Computed values

formula  symmetry  system  method  result  observed
zincblende GaBi (110) surface  -  6.7 Å slab  DFT-PBEsol  work function 4.33 eV  -
YInO3  Pm  -  DFT-PBEsol  volume 12.8 Å³ per atom  YInO3 (P63cm): volume 13.86 Å³/atom (diffraction)